## NaCl-type HfB
AM05 results
density of electronic states g(E) within roughly 0.2 eV on either side of the Fermi level: 0.550 states/eV per atom
mean carrier speed at the Fermi energy: 6.817 10⁵ m/s

## Au3AgSe2 (R-3m, no. 166)
PET-MAD-S 1.6 (machine-learned potential) results
c11: 96.78 GPa
c12: 88.10 GPa
c13: 78.58 GPa
c33: 98.93 GPa
c44: -8.47 GPa

## GaAlInScO6 (R3, no. 146), -2.25% (0001) biaxial strain, out-of-plane dimension fixed
DFT-PBEsol results
remark: doubtful
orientationally averaged effective hole mass (harmonic average): 2.449 m_e
⟨σ∥⟩ (tension positive): -12.51 GPa

## GeSi2O6 (C222, no. 21)
PW91 results
volume per atom: 14.9 Å³ per atom

## BiCoAg2 (Fm-3m, no. 225)
DFT (r2SCAN) results
largest single-site spin moment (m_max): 1.975 Bohr magnetons

## TiTaSi2 (R-3m, no. 166)
DFT-PBEsol results
enthalpy of formation: -0.31 eV/atom

## periclase (MgO), +1.6% biaxial strain parallel to (001)
HSE06@PBE results
theoretical VBM–CBM gap: 6.25 eV
measured: unstrained MgO (rock salt, Fm-3m): band gap = 7.7 eV

## Ni2AuSn (P4/mmm)
PET-OMat-S (machine-learned potential) results
polycrystalline shear modulus in the Voigt-Reuss-Hill approximation: 42.28 GPa
VRH Young's modulus: 115.6 GPa
c11: 209.5 GPa
c12: 94.87 GPa
c13: 131.2 GPa
c33: 171.2 GPa

## ordered Hf0.5Zr0.5Si (Pmc2_1, no. 26)
DFT-PBEsol results
volume per atom: 17.0 Å³ per atom

## Sn2GeSTe2 (P3m1, no. 156)
DFT-PBEsol results
volume per atom: 26.9 Å³ per atom

## MoCoP (Pnma)
DFT-PBE results
largest single-site spin moment (m_max): 0.000 Bohr magnetons

## Ge2N2O (Imm2, no. 44), ε_[010] = -3%, uniaxial
DFT-PBE results
maximum distance from Ge to its first-shell neighbors: 1.863 Å
mean strain normal to the load axis: 0.520 %

## Mn4N (Pm-3m, no. 221)
DFT-PBEsol results
remark: doubtful
net spin moment: 0.31 μ_B/atom
measured: saturation moment per atom = 0.2 μB

## L12 AgCu3, +1% biaxial strain parallel to (001)
DFT (r2SCAN) results
density ρ: 9.501 g cm⁻³
nearest-neighbor distance averaged over all atoms: 2.632 Å
shortest bond length from Cu to its first coordination sphere: 2.632 Å
maximum distance from Cu to its first-shell neighbors: 2.664 Å
lattice strain Δd/d0 of the (001) planes: -1.438 %

## AlGaAsSb (P3m1, no. 156), -0.5% biaxial strain parallel to (0001)
PET-MAD-S 1.6 (machine-learned potential) results
strain energy: 0.505 meV per atom
⟨σ∥⟩ (tension positive): -0.626 GPa

## Nb5TaP6 (Pmm2, no. 25)
PET-OMAD-S (machine-learned potential) results
volume per atom: 15.5 Å³ per atom

## Al2Ni3Mn (I4/mmm, no. 139), I4/mmm configuration, 56% heteroatomic pairs
LAK results
net spin moment: 0.87 μ_B/atom

## Ta2AsP (P-6m2)
MACE-MPA-0 (machine-learned potential) results
enthalpy of formation: -0.68 eV/atom

## Sc2PbB2O7 (R32, no. 155), ε_[0001] = +1%, uniaxial
DFT (r2SCAN) results
cell length a: 5.154 Å
lattice parameter c: 26.41 Å
density ρ: 3.531 g cm⁻³
nearest-neighbor distance averaged over all atoms: 1.609 Å
shortest bond length from Pb to its first coordination sphere: 2.591 Å
maximum distance from Pb to its first-shell neighbors: 2.591 Å

## Sn3ZnO4 (Pmm2, no. 25)
PBE+D3(BJ) results
volume per atom: 17.4 Å³ per atom

## GaSe, 2D slab
DFT-PBE results
conduction band minimum below the vacuum level: 4.03 eV

## AuC6 (P6/mmm, no. 191), at 6 GPa
GFN1-xTB (tight binding) results
remark: doubtful: it relaxed to a cell whose proportions differ from the given one's by over 8%
theoretical VBM–CBM gap: 0.00 eV

## AuCu3-type In3Sc (Pm-3m, no. 221), -0.5% biaxial strain parallel to (111)
DFT (r2SCAN) results
volume per atom: 22.6 Å³ per atom
measured: unstrained In3Sc (Pm-3m): volume = 22.18 Å³/atom (diffraction)

## zircon-type ScPO4 (I41/amd), +1% biaxial strain in the (001) plane
DFT-PBE results
cell length a: 6.736 Å
lattice parameter c: 5.797 Å
density ρ: 3.533 g cm⁻³
nearest-neighbor distance averaged over all atoms: 1.664 Å
shortest bond length from Sc to its first coordination sphere: 2.218 Å
maximum distance from Sc to its first-shell neighbors: 2.256 Å
measured: ScPO4 (xenotime (zircon-type) tetragonal, I41/amd): a = 6.571, c = 5.789 Å (300 K, powder XRD); unstrained ScPO4 (tetragonal, I41/amd): density = 3.7 g/cm³